First-principles data

PET-OMAD-S (machine-learned potential) run on NaAg2 in Fd-3m finished: polycrystalline longitudinal sound velocity = 3.637 km s⁻¹, shear sound speed (polycrystalline) = 1.896 km s⁻¹, Debye temperature derived from elastic moduli = 232.1 K; vs expt.: Debye temperature = 233 K (polycrystal, calorimetric, low-temperature heat capacity)
DFT-PBEsol run on MgZn3Se4 in P-43m finished: polycrystalline longitudinal sound velocity = 4.401 km s⁻¹, shear sound speed (polycrystalline) = 2.237 km s⁻¹, Debye temperature derived from elastic moduli = 261.3 K